First-principles data

compound	symmetry	system	theory	remark	ΔE_f [eV per atom]	experiment
indium aluminum antimonide (In₆AlSb₇)	R3, no. 146	-	SevenNet-l3i5 (machine-learned potential)	-	-0.12	-
YMoPt2	Amm2	-	SCAN	doubtful: it includes the strain energy of another functional's geometry	-0.62	-
HfTi2O6	C2	-	WC	doubtful: it includes the strain energy of another functional's geometry	-3.10	-
rhombohedral KNbO₃	R3m, no. 160	started as R3m	MACE-MPA-0 (machine-learned potential)	-	-2.60	KNbO3 (orthorhombic perovskite, Amm2): formation enthalpy = -1336 kJ/mol (powder, 298 K, oxide melt solution calorimetry with thermochemical cycle)
WSi2C3	P3m1	-	PET-OMat-S (machine-learned potential)	-	0.06	-
silver sodium nitride (AgNa₂N)	P4/mmm, no. 123	-	DFT (PBE)	doubtful: it includes the strain energy of another functional's geometry	0.22	-
intermetallic NaAg₃Al	P6/mmm, no. 191	-	PET-MAD-S 1.6 (machine-learned potential)	-	-0.03	-
B₂TaNbO₈	I4̄m2, no. 119	-	DFT (PBEsol)	doubtful: it includes the strain energy of another functional's geometry	-2.82	-
In4Ga4As7Sb	Amm2	-	DFT (PBE)	doubtful: it includes the strain energy of another functional's geometry	-0.24	-
MnSiCO	Cm, no. 8	-	DFT (PBE)	-	-0.85	-
potassium scandium hafnium oxide (KScHf₂O₆)	Amm2, no. 38	-	DFT (PBEsol)	doubtful: it includes the strain energy of another functional's geometry	-3.13	-
LiYSeTe	P3m1, no. 156	-	DFT (PBEsol)	-	-1.54	-
potassium niobium hydride (KNbH₃)	Pm3̄m, no. 221	-	DFT (PBE)	-	0.23	-
indium lithium oxide (InLi₃O₂)	Cmme, no. 67	-	revPBE+D3(BJ)	doubtful: it includes the strain energy of another functional's geometry	-1.29	-
LiAgB₂Si₂	P3̄m1, no. 164	-	TPSS	doubtful: it includes the strain energy of another functional's geometry	0.13	-
V₂SSe₃	P3m1, no. 156	-	vdW-DF-C09	doubtful: it includes the strain energy of another functional's geometry	-0.85	-
ZrSiO₄	P2₁, no. 4	-	MACE-MPA-0 (machine-learned potential)	-	-3.01	ZrSiO4 (phase not stated): formation enthalpy = -2024 kJ/mol (single crystal, 298.15 K, derived from oxide decomposition equilibrium)
Si₄C₃Ge	P4̄m2, no. 115	-	rSCAN	doubtful: it includes the strain energy of another functional's geometry	0.04	-
Fe₂SSe	P4mm, no. 99	-	DFT-LDA	doubtful	-0.48	-
indium aluminum nitride (InAl₅N₆)	P3m1, no. 156	-	MACE-MPA-0+D3(BJ) (machine-learned potential)	-	-1.25	-
hafnium silver carbide (HfAg₃C)	Pm3̄m, no. 221	-	DFT (PBEsol)	-	0.88	-
intermetallic CePdBi	F4̄3m, no. 216	-	PET-OMat-S (machine-learned potential)	-	-0.82	-
thorium carbide (ThC₁₂)	Fm3̄m, no. 225	-	PET-OMat-S (machine-learned potential)	-	1.91	-
As₃Sb	Pm, no. 6	-	PET-OMat-S (machine-learned potential)	-	0.02	-
Sc4Cr6RuGe6	I4mm	-	DFT (PBE)	-	-0.30	-
lanthanum aluminum boride (La₃AlB)	Pm3̄m, no. 221	-	PET-OMat-S (machine-learned potential)	-	-0.02	-
V₂SeTe	P6̄m2, no. 187	-	PET-OMat-S (machine-learned potential)	not the ground state	-0.34	-
intermetallic NiAuSn₆Bi₂	P2, no. 3	-	DFT-LDA	-	-0.06	-
intermetallic Ni₃Pd	Fm3̄m, no. 225	-	PET-OMat-S (machine-learned potential)	-	0.11	-
Ga₂InAs₂Sb	Cm, no. 8	-	DFT (PBE)	-	-0.24	-
intermetallic Mo₃Re₇	P3m1, no. 156	-	DFT (PBEsol)	-	0.14	-
magnesium cadmium zinc selenide (MgCdZnSe₃)	P3m1, no. 156	-	r2SCAN meta-GGA	-	-1.00	-